First-principles data

Formula  Symmetry  System  Theory  Remark  Result  observed
ZrCoH2  Cmmm, orthorhombic  -  DFT-PBEsol  -  formation enthalpy -0.40 eV/atom  -
In3Al4P3As4  R3m  +1.6% uniaxial strain along [0001]  DFT (LDA)  doubtful: it includes the strain energy of another functional's geometry  E_strained − E_unstrained 4.219 meV/atom  -
CoNi3Cu8  Pm-3m, cubic  ε_biax = -3.6% in the (110) plane  SevenNet-l3i5 (machine-learned potential)  -  volume per atom 13.3 Å³ per atom  -
monoclinic potassium hexachlorostannate  -  -  SCAN  -  formation enthalpy -1.70 eV/atom  K2SnCl6 (Fm-3m): formation enthalpy = -1477 kJ/mol (298 K)
GeC4Si3  P3m1, trigonal  5 GPa  DFT-PBE  -  direction-averaged hole mass m_h (harmonic mean) 0.627 m₀  -
RuNbCN  P-6m2  -  WC  -  D(E) averaged from about 0.2 eV below to about 0.2 eV above E_F 0.757 states/eV per atom; average electron speed at the Fermi level 3.796 10⁵ m/s  -
SnSiO4  C2/m, monoclinic  biaxially strained by +2% in the (100) plane, cell otherwise fixed  DFT-PBEsol  -  E_strained − E_unstrained 3.841 meV/atom; average in-plane stress (tensile positive) 1.560 GPa  -
NaLaZr2O6  P4/mmm, tetragonal  4 GPa  DFT-PBE  -  volume per atom 13.8 Å³ per atom  -
PZT 50/50 (Pb2ZrTiO6)  P4mm, tetragonal  biaxially strained by +2.4% in the (001) plane, cell otherwise fixed  PET-OMat-S (machine-learned potential)  -  E_strained − E_unstrained 13.10 meV/atom; average in-plane stress (tensile positive) 5.764 GPa  -
V2O2Te  I41md, tetragonal  5 GPa  DFT-PBEsol  -  D(E) averaged from about 0.2 eV below to about 0.2 eV above E_F 0.779 states/eV per atom; DOS spin polarization near E_F 0.89 %; largest on-site spin moment 0.288 μB  -
Ta7Fe6  R-3m, rhombohedral  -  WC  -  computed band gap 0.00 eV  -
Al2Cu  I4/mmm, tetragonal  9 GPa  SevenNet-l3i5 (machine-learned potential)  without LO-TO splitting  highest-frequency Γ mode without LO–TO splitting 362 1/cm  -
Bi2SeTe2  R3m, rhombohedral  -  PBE+D3(BJ)  -  volume per atom 31.6 Å³ per atom  -
AgZn  R-3m, rhombohedral  -  rSCAN  doubtful: it includes the strain energy of another functional's geometry  formation enthalpy -0.01 eV/atom  AgZn (β-brass (B2), Pm-3m): formation enthalpy = -6.27 kJ/mol (298 K)
GaAlNSb  Pmm2, orthorhombic  -  DFT-PBE  -  volume per atom 19.1 Å³ per atom  -
Sc4InN5  Immm, orthorhombic  +2.4% [001] uniaxial strain  DFT (LDA)  -  computed band gap 0.36 eV  -
Al3NPAs  P3m1, trigonal  -2.4% [0001] uniaxial strain  DFT-PBEsol  -  lattice parameter along the a axis 3.678 Å; lattice parameter c 8.875 Å; density 3.209 g/cm³; average lateral strain 0.646 %  -
Fe3NiB4  Imm2, orthorhombic  -1% [001] uniaxial strain  DFT-PBEsol  -  lattice parameter along the a axis 2.921 Å; b 2.921 Å; lattice parameter c 14.52 Å; density 7.226 g/cm³; mean nearest-neighbor separation 1.938 Å; minimum distance from Ni to its nearest neighbors 2.073 Å  -
Ba2AlTaO6  Fm-3m  -  DFT-PBEsol  -  Hill shear modulus 104.6 GPa; E_VRH 261.9 GPa; Hill-averaged Poisson ratio 0.252; speed of sound (longitudinal, polycrystalline) 6.407 km/s; transverse elastic wave velocity in the polycrystal 3.691 km/s  -
BaNi2Ge2  I4/mmm, tetragonal  -  DFT-PBE  -  formation enthalpy -0.46 eV/atom  -
SrSnHf2O6  P4/mmm, tetragonal  -  DFT-PBEsol  doubtful  mean nearest-neighbor separation 2.224 Å; lattice parameter c 8.230 Å; avg. NN distance at the Hf site (6 neighbors) 2.057 Å  -
SnSSe  Cm  -1.2% biaxial strain in the (100) plane  PBE+D3(BJ)  -  E_strained − E_unstrained 1.740 meV/atom; average in-plane stress (tensile positive) -0.962 GPa  -
potassium tetrachloropalladate (K2PdCl4)  P4/mmm, tetragonal  -  PET-MAD-S 1.6 (machine-learned potential)  -  volume per atom 29.1 Å³ per atom  volume = 28.77 Å³/atom (diffraction)
cubic double perovskite barium magnesium tungstate  -  ε_biax = -0.8% in the (001) plane  HSE06@PBE  -  computed lowest direct band-gap energy E_dir 4.743 eV  -